Simulation summary

PBEsol+D3(BJ) gives Sr₂SeI₂ [R3̄m] (remark: without LO-TO splitting) a highest zone-center phonon of 172 cm-1.
GGA-PBEsol gives MnFe₄Al₃ [P4/mmm] (remark: doubtful; without LO-TO splitting) a highest zone-center phonon of 452 cm-1.
MACE-MPA-0 (machine-learned potential) gives Sc₃RuGa₃Ge₂ [P6̄2m] (remark: without LO-TO splitting) a highest zone-center phonon of 218 cm-1.
GGA-PBEsol predicts that Cd₄ZnSeTe₄ [Cm] (remark: without LO-TO splitting) has a highest zone-center phonon of 201 cm-1.
PET-OMat-S (machine-learned potential) predicts that Li₄Zn₅ [I4/mmm] (remark: without LO-TO splitting) has a highest zone-center phonon of 394 cm-1.
GGA-PBEsol predicts that Sc2ZrIn [P4/mmm] (remark: without LO-TO splitting) has a highest zone-center phonon of 213 cm-1.
rVV10 gives HfNbSe₂Te₂ [Cm] (remark: without LO-TO splitting) a highest zone-center phonon of 227 cm-1.
SevenNet-l3i5 (machine-learned potential) gives NaLi₂WF₆ [R3̄] (remark: without LO-TO splitting) a highest zone-center phonon of 487 cm-1.
GGA-PBEsol predicts that beta-BeO (ε_biax = +1% in the (001) plane, all other strains zero) (remark: without LO-TO splitting) has a highest zone-center phonon of 956 cm-1. Experiment gives unstrained BeO (bromellite, P63mc) a highest zone-centre phonon of 1097 cm⁻¹ (Raman).
MACE-MPA-0 (machine-learned potential) gives MgCu₂TiO₄ [I4̄] (remark: without LO-TO splitting) a highest zone-center phonon of 665 cm-1.
GGA-PBEsol gives SrCaIn2Al2Te8 [P422] (remark: without LO-TO splitting) a highest zone-center phonon of 320 cm-1.
PET-OMat-S (machine-learned potential) predicts that PbSn₂Mg₂Te₅ [I4mm] (remark: without LO-TO splitting) has a highest zone-center phonon of 204 cm-1.
r2SCAN+D3(BJ) gives CO₂-III [Cmce] (at p = 4 GPa) (remark: without LO-TO splitting) a highest zone-center phonon of 2409 cm-1. Measurements on CO2 (alpha-CO2 (cubic), Pa-3) find a highest zone-centre phonon of 2344 cm⁻¹ (film, 65 K, infrared transmission spectroscopy).
PET-MAD-S 1.6 (machine-learned potential) gives CdPb2Sn3Te5Se [Cm] (remark: without LO-TO splitting) a highest zone-center phonon of 136 cm-1.
GGA-PBEsol predicts that Pb₂AlNbO₆ [Fm3̄m] (remark: without LO-TO splitting) has a highest zone-center phonon of 806 cm-1.
SevenNet-0+D3(BJ) (machine-learned potential) predicts that SrRhO₆Br [P312] (remark: without LO-TO splitting) has a highest zone-center phonon of 605 cm-1.